At the r2SCAN+rVV10 level, BaO$_3$Sr$_2$ (Immm, orthorhombic) shows a mean atomic volume of 18.3 Å³ per atom.
At the a Pourbaix diagram (r2SCAN, with tabulated energies of ions and oxides) level, CaFe2O4-type O$_4$SrY$_2$ (pH: 7) shows a thermodynamic driving force for aqueous decomposition at pH 7 and a potential of 1.23 V of 0.42 eV per atom, an atomic fraction lost to dissolution or gas evolution at pH 7 and 1.23 V (excluding O and H) of 100 % and a volume of O-bearing solid corrosion products normalized to the volume of material consumed (pH 7, 1.23 V) of 0.0.
According to r²SCAN, C$_2$TiU (R-3m, rhombohedral) (without spin polarization) has a mean atomic volume of 12.4 Å³ per atom.
According to r²SCAN, Ag$_8$Al$_8$Cd$_{15}$O$_{32}$W (I-4, tetragonal) has a modulus of rigidity (G) of 17 GPa and a Young's modulus (Y) of 49 GPa.
According to LDA, the (101) facet of MoSiZr (Pnma, orthorhombic) has a workfunction of 3.94 eV.
According to r²SCAN, TaCuGa (Cmcm) has a bulk modulus of 191 GPa.
At the r2SCAN+rVV10 level, Ag2InGaSe4 (I-4) shows a mean atomic volume of 26.0 Å³ per atom.
At the r²SCAN level, the (021) facet of Cs$_8$F$_{48}$H$_8$Hg$_7$Ti (Cm, monoclinic) (remark: perhaps lowered by a distortion) shows a γ$_{surf}$ of 0.25 J m⁻².